hexagonal NbP (P-6m2) / DFT-PBEsol / bulk elastic modulus 200 GPa [measured: NbP (I41md): bulk modulus 207 GPa (synchrotron XRD in a diamond anvil cell)]